Calculated properties

Compound & Space group & System & Method & Remark & Result & measured \\
\hline
ErSCl & Pmmn & sheet, 1 layer & HSE06+D3(BJ) & - & largest local spin magnetic moment μ_spin 2.960 Bohr magnetons & - \\
EuTiO3Cl & - & (100) thin film, thickness ~9 Å, S replacing the outermost O atoms & DFT-r2SCAN & - & largest local spin magnetic moment μ_spin 6.216 Bohr magnetons & - \\
1T-Li2NiO2 & - & (0001) face, 9.9 Å slab & LDA+U+SOC & - & largest local spin magnetic moment μ_spin 1.673 Bohr magnetons; largest orbital moment magnitude on any atom 0.213 Bohr magnetons & - \\
monoclinic Nb2VO6 & C2/m & - & DFT-PBEsol & - & largest local spin magnetic moment μ_spin 1.926 Bohr magnetons & - \\
rhombohedral LiFeO3 & R-3 & - & WC & - & largest local spin magnetic moment μ_spin 2.151 Bohr magnetons & - \\
Cs3FeBr5 & I4/mcm & - & TASK & - & largest local spin magnetic moment μ_spin 3.515 Bohr magnetons & - \\
cubic Fr3IrF6 & Fm-3m & neutral iridium interstitial, 30-site supercell & DFT-HSE06 & doubtful: differences from other cells or methods may come from unequal k-meshes, smearings or other settings & largest local spin magnetic moment μ_spin 0.919 Bohr magnetons & - \\
tetragonal Yb2FeS4 & I41/amd & substitutional silver on the iron site, on 1 of 4 sublattice sites & DFT-PBEsol & - & largest local spin magnetic moment μ_spin 3.276 Bohr magnetons & - \\
monoclinic Na2HSI & P21/m & substitutional chlorine on the sulfur site, on 1 of 8 sublattice sites & DFT-HSE06 & doubtful: two programs disagree under PBEsol & largest local spin magnetic moment μ_spin 0.622 Bohr magnetons & - \\
tetragonal Ba2IrO4 & P4/mmm & - & r2SCAN+rVV10 & not the ground state & largest local spin magnetic moment μ_spin 1.347 Bohr magnetons & Ba2IrO4 (I4/mmm): ordered moment 0.34 μB (for Ir, muon spin rotation) \\
Ba2VO4 & P21/c & Br substituting for O (site 4 of 4), 1 in 16 & DFT-HSE06 & doubtful: two programs disagree under PBEsol & largest local spin magnetic moment μ_spin 1.290 Bohr magnetons & - \\
monoclinic LiCrBr4 & P2/m & 2D sheet, 2 layers thick & PBEsol+SOC & - & largest local spin magnetic moment μ_spin 2.929 Bohr magnetons; largest orbital moment magnitude on any atom 0.030 Bohr magnetons & - \\
orthorhombic Ti3Pt2Zn & Pmma & - & DFT-r2SCAN & doubtful & largest local spin magnetic moment μ_spin 0.597 Bohr magnetons & - \\
triclinic BaCrSn2F8 & P-1 & - & LDA+U & - & largest local spin magnetic moment μ_spin 3.716 Bohr magnetons & - \\
tetragonal Rb2MnBr4 & I4/mmm & - & SOGGA11 & - & largest local spin magnetic moment μ_spin 4.426 Bohr magnetons & - \\
monoclinic Na2US3 & C2/m & (010) face, 5.9 Å slab & DFT-HSE06 & - & largest local spin magnetic moment μ_spin 1.842 Bohr magnetons & - \\